ZrAgTeSe [R3m], at 2 GPa by PBEsol -> cell volume per atom 22.2 A^3/atom
InGa3O6 [R3], -0.75% uniaxial strain along [0001] by PBEsol -> mean ε_trans 0.182 %
ZrPdAuIn [P4mm], on the lattice of ZrNiAuIn by LDA -> computed VBM–CBM gap 0.00 eV
SrCaPb2O6 [I-42m], on the lattice of SrCaSn2O6 by LDA -> mean distance to the closest neighbouring atom 2.122 Å, mean bond length between the Pb site and its 6 nearest neighbours 2.060 Å
ordered In0.25Ga0.5Al0.25As [Cm], -0.75% uniaxial deformation along [001] by PBE -> hole effective mass (harmonic mean over directions) 0.110 m_0
cubic perovskite BaZrO3 by PBEsol -> enthalpy of formation -3.38 eV/atom; vs measured: formation enthalpy = -1779 kJ/mol (cubic perovskite, powder, 298.15 K, bomb calorimetry)
PdNi3GeSi3 [Pm], +2% equibiaxial strain in (100), other strain components zero by r2SCAN -> computed VBM–CBM gap 0.00 eV
ordered GaAs0.5Sb0.5 [Pmc21], -1% uniaxial deformation along [100] by PBE -> cell volume per atom 26.6 A^3/atom
Cd2PbSSe2 [I-4m2] by PBE (remark: doubtful) -> static dielectric constant κ 12.7
HfPtSi4 [Amm2], at 4 GPa by PW91 -> cell volume per atom 15.2 A^3/atom
CaH2O2, sheet by PBEsol -> hole effective mass (harmonic mean over directions) 1.268 m_0
Pb3Pt2S4Se [Cm] by r2SCAN (remark: doubtful: it includes the strain energy of another functional's geometry) -> enthalpy of formation -0.35 eV/atom
ThCo2 [Fd-3m] by PBEsol -> cell volume per atom 15.0 A^3/atom
IrAgRuAl9 [P4mm] by PBEsol -> density 5.996 g/cm^3, mean distance to the closest neighbouring atom 2.703 Å, length of lattice vector a 3.892 Å, length of lattice vector c 11.78 Å, mean bond length between the Ru site and its 12 nearest neighbours 2.719 Å
zinc-blende InP by PBE -> Poisson's ratio from the Hill-averaged bulk and shear moduli 0.277, Vickers hardness HV from an empirical formula 4.678 GPa, longitudinal acoustic velocity (polycrystalline average) 4.694 km s⁻¹, transverse wave speed cT in a polycrystalline solid 2.606 km s⁻¹, Debye temperature ΘD from the average sound velocity 289.7 K; vs measured: Poisson's ratio = 0.36, microindentation hardness = 4.1 GPa, longitudinal speed of sound = 5.13 km/s (zincblende, 300 K), transverse speed of sound = 3.1 km/s (zincblende, 300 K), Debye temperature = 321 K (zincblende, 0 K)
SnSi6C7 [R3m], -1.5% uniaxial deformation along [11-20] by PBE -> cell volume per atom 11.2 A^3/atom
ordered In0.5Al0.5As [P-3m1], with the lattice vectors of GaAlAs2 by PBEsol (remark: without LO-TO splitting) -> highest-frequency Γ mode without LO–TO splitting 320 1/cm
Zn2SSe [P3m1], at 2 GPa by r2SCAN+D3(BJ) -> cell volume per atom 20.3 A^3/atom
W3NbSi8 [P2/m] by PET-OMAD-S (machine-learned potential) -> bulk elastic modulus 201 GPa
InLiO [P-42m] by PBEsol -> density 4.663 g/cm^3, mean distance to the closest neighbouring atom 1.992 Å, length of lattice vector a 4.799 Å, length of lattice vector c 8.521 Å, mean bond length between the Li site and its 2 nearest neighbours 1.846 Å
KScHf2O6 [Amm2] by SevenNet-0 (machine-learned potential) -> wavenumber of the lowest-lying optical phonon at the Brillouin zone centre (negative if imaginary) -44.21 1/cm
In4AlGaN6 [Cm] by HSE03 -> computed minimum direct band gap 1.320 eV
Ga4InP3As2 [Cm] by PBEsol -> mean bond length between the In site and its 4 nearest neighbours 2.544 Å
pseudobrookite Fe2TiO5 by PBE+U -> enthalpy of formation -2.36 eV/atom; vs measured: formation enthalpy = -1753.5 kJ/mol (pseudobrookite, 298 K)